Cl (Fmmm) / r2SCAN0 / calculated smallest direct gap 4.420 eV
Cu1 Nb1 O3 (C2/m), [001] axis strained by +1.5%, remaining dimensions unchanged / DFT-r2SCAN / calculated smallest direct gap 1.299 eV [experiment: unstrained Cu1 Nb1 O3 (C2/m): smallest direct gap = 2.09 eV (powder, diffuse reflectance)]
Br1 I3 La2 O4 Y2 (I4mm) / DSH / calculated smallest direct gap 5.548 eV
Hg1 Pb2 S4 Sn1 (R-3m) / DFT-PBEsol / calculated smallest direct gap 0.231 eV
Pt1 S4 Zr1 (P2/m), (100) biaxial strain, ε_∥ = +2%, ε_⊥ = 0 / PBE0@PBE / calculated smallest direct gap 2.557 eV
C1 S2 (P42/mnm), 0.5 GPa / DFT (LDA) / calculated smallest direct gap 2.383 eV
C5H13Cl3N2Zn (P21) / r2SCAN+D3(BJ) / calculated smallest direct gap 5.796 eV
Mg2SnSiN4 (I-42m), at 4.5 GPa / DD-r2SCANH / calculated smallest direct gap 4.027 eV
C18H10Cl2O2S2 (P-1), 0.5 GPa / HSE06+D3 / calculated smallest direct gap 2.037 eV [experiment: C18H10Cl2O2S2 (P-1) at ambient pressure: optical gap = 2.08 eV (295 K, optical spectroscopy)]
C2H2N2S (Pnma) / PBE0 / calculated smallest direct gap 3.905 eV
Pb1 S8 Sr1 W2 (I-4) / evGW0@r2SCAN / calculated smallest direct gap 2.337 eV
Cd3 O6 Y2 (R3m), at the lattice parameters of Mg3Y2O6 / DFT-r2SCAN / calculated smallest direct gap 1.215 eV